Computed values

crystal & symmetry & system & observed & theory & remark & result \\
\hline
La1 Rh1 Te1 & #216 & - & - & LDA & - & softest optical mode frequency at q = 0 (negative if unstable) 103.9 cm-1 \\
Ge1 Si5 & #10 & - & - & GGA-PBEsol & - & calculated VBM–CBM gap 0.39 eV \\
Fr2AgCl5 & P4/mmm & - & - & GGA-PBEsol & - & softest optical mode frequency at q = 0 (negative if unstable) 37.47 cm-1 \\
Au3 Bi2 In1 & #139 & - & - & r²SCAN & - & softest optical mode frequency at q = 0 (negative if unstable) 16.09 cm-1 \\
S6 Sn2 Zr1 & #148 & lattice parameters set to ZrSn$_{2}$Se$_{6}$ values & - & r²SCAN+D3(BJ) & - & average nearest-neighbor distance ⟨d$_{NN}$⟩ 2.607 Å; S-site bond length averaged over the 3 nearest neighbours 2.614 Å \\
Mo2 Ta1 Ti1 & #12 & - & - & HSE & without LO-TO splitting & highest optical phonon frequency at Γ 260 cm-1 \\
Al1 Cu3 Zn2 & #65 & - & - & HSE & - & calculated VBM–CBM gap 0.00 eV \\
chalcopyrite AgAlSe$_{2}$ & #122 & - & volume 23.83 Å³/atom (diffraction) & r²SCAN+D4 & - & volume 24.3 Å^3/atom \\